Simulation summary

SOGGA predicts that Ba3LaO4 [C2/m] has a cell volume per atom of 19.1 Å3/atom. Experiment gives unstrained LiIO3 (P63) a volume of 13.44 Å³/atom (diffraction). DFT-r2SCAN predicts that LiIO<sub>3</sub> [P6<sub>3</sub>] (-0.8% biaxial strain in the (0001) plane) has a cell volume per atom of 13.2 Å3/atom. MACE-MPA-0 (machine-learned potential) predicts that Ta<sub>5</sub>NbC<sub>3</sub> [P3m1] has a B<sub>0</sub> of 286 GPa. r2SCAN+SOC gives HgCd<sub>4</sub>Se<sub>5</sub> [I-4] a calculated VBM–CBM gap of 0.58 eV. DFT-PBEsol gives Sr<sub>6</sub>Te<sub>3</sub>S<sub>2</sub>Se [C2] a hole effective mass m<sub>h</sub>* harmonically averaged over directions of 0.411 mₑ, a Hill shear modulus of 25.94 GPa, an E<sub>VRH</sub> of 64.28 GPa, a Γ-point frequency of the computational cell's topmost phonon branch of 205.9 1/cm, a mixing enthalpy with respect to C2/m Sr<sub>6</sub>S<sub>5</sub>Se and C2/m Sr<sub>6</sub>Te<sub>5</sub>Se of 35.49 meV atom⁻¹ and a VRH Poisson's ratio of 0.239. r2SCAN+D3(BJ) gives AsP<sub>3</sub>O<sub>4</sub>F<sub>4</sub> [P1] a cell volume per atom of 15.8 Å3/atom. BLYP predicts that Fe<sub>2</sub>MnCo<sub>5</sub>Al<sub>4</sub> [I4/mmm] (remark: doubtful: it includes the strain energy of another functional's geometry) has a heat of formation of -0.32 eV atom⁻¹. HISS gives Ga5N2AsSb2 [Cm] a density of electronic states g(E) within roughly 0.2 eV on either side of the Fermi level of 0.073 states/eV per atom. LAK gives HfGeS [P4/nmm] a density of electronic states g(E) within roughly 0.2 eV on either side of the Fermi level of 0.107 states/eV per atom. DFT-HSE06 predicts that Hf3TaPd2Sb6 [Fmm2] has a heat of formation of -0.51 eV atom⁻¹. MN12-SX predicts that SiTe [Cmc2<sub>1</sub>] (-3% biaxial strain in the (010) plane) has a calculated minimum direct band gap of 1.102 eV. DFT-r2SCAN gives Sr<sub>2</sub>MgAlIn<sub>2</sub> [Cm] (+0.75% uniaxial strain along [010]) (remark: without LO-TO splitting) a maximum zone-center phonon frequency (no LO-TO splitting) of 236 1/cm. WC gives Al<sub>3</sub>NAs<sub>2</sub> [I-4m2] a calculated VBM–CBM gap of 0.20 eV. In experiments on PtTe2 (P-3m1), the formation enthalpy is -14 kcal/mol (298 K). rVV10 predicts that PtTe<sub>2</sub> [I4/mmm] has a heat of formation of 0.18 eV atom⁻¹. MACE-MPA-0 (machine-learned potential) predicts that Li<sub>2</sub>BaSnO<sub>4</sub> [I-42m] (remark: without LO-TO splitting) has a maximum zone-center phonon frequency (no LO-TO splitting) of 595 1/cm. DFT-r2SCAN predicts that PtGeS [Pca2<sub>1</sub>] has a lowest ω<sub>opt</sub>(Γ) (< 0 if imaginary) of 109.9 1/cm, a Tr(κ<sub>L</sub>)/3 at 300 K of 22.16 W/(m·K) and an isotopically pure lattice thermal conductivity κ<sub>pure</sub> at 300 K, averaged over x, y and z of 22.98 W/(m·K). DFT-r2SCAN predicts that Ni<sub>2</sub>AuCu [P4/mmm] has a net magnetization of 0.29 Bohr magnetons per atom. DFT-HSE06 predicts that Sc<sub>4</sub>HfCd [P4/mmm] (remark: doubtful: it includes the strain energy of another functional's geometry) has a heat of formation of -0.05 eV atom⁻¹. r2SCAN+rVV10 predicts that Ba<sub>3</sub>Zn<sub>2</sub>O<sub>5</sub> [Immm] has a calculated minimum direct band gap of 0.535 eV. SevenNet-l3i5 (machine-learned potential) gives BeCd<sub>4</sub>Se<sub>2</sub>Te<sub>3</sub> [Cm] (remark: without LO-TO splitting) a maximum zone-center phonon frequency (no LO-TO splitting) of 459 1/cm. DFT-HSE06 gives CoFCl [P2<sub>1</sub>/m] a calculated VBM–CBM gap of 4.37 eV. AM05 gives ScNb2Zn6 [P6/mmm] a calculated VBM–CBM gap of 0.00 eV. DFT-HSE06 predicts that Cd4HgSe2Te3 [Imm2] has a calculated VBM–CBM gap of 0.93 eV. PET-OMAD-S (machine-learned potential) gives Pt<sub>9</sub>CdIn<sub>2</sub> [P-3m1] a heat of formation of -0.30 eV atom⁻¹. DFT-HSE06 gives Ti5TaAl2C4 [P-3m1] a calculated VBM–CBM gap of 0.00 eV. DFT-PBEsol gives Na<sub>2</sub>Ga<sub>2</sub>OSe<sub>3</sub> [C2] an isotropic aggregate V<sub>S</sub> of 1.741 km/s and a θ<sub>D</sub>^el of 207.5 K. Experimentally, unstrained ZnIn2Se4 (defect chalcopyrite, I-4) has a density of 5.44 g/cm³. DFT-HSE06 gives ZnIn<sub>2</sub>Se<sub>4</sub> [P-42m] (-2% biaxial strain in the (001) plane) a lattice constant a of 5.692 angstrom, a unit-cell edge length c of 5.856 angstrom, a ρ of 5.347 g/cm^3, an average nearest-neighbor distance ⟨d<sub>NN</sub>⟩ of 2.516 angstrom, a shortest In–X distance (X in the first shell) of 2.592 angstrom and a maximum first-shell In–neighbour separation r<sub>max</sub> of 2.592 angstrom. PET-OMAD-S (machine-learned potential) predicts that Ca<sub>3</sub>Be<sub>2</sub>Cu<sub>2</sub>As<sub>4</sub> [P-3m1] (remark: without LO-TO splitting) has a maximum zone-center phonon frequency (no LO-TO splitting) of 471 1/cm. DFT-HSE06 gives CsBrF6 [R-3m] a calculated minimum direct band gap of 5.351 eV. r2SCAN+SOC gives Al2PdV [P4/mmm] a density of electronic states g(E) within roughly 0.2 eV on either side of the Fermi level of 0.627 states/eV per atom and an average band velocity magnitude at E<sub>F</sub> of 3.547 10⁵ m/s. DFT-r2SCAN predicts that CaGe<sub>2</sub>Ir<sub>2</sub> [I4/mmm] has an intrinsic resistivity at 300 K of 27.5 uOhm cm. MACE-MPA-0 (machine-learned potential) gives Cs<sub>2</sub>TaOBrCl<sub>4</sub> [I4mm] a cell volume per atom of 33.7 Å3/atom.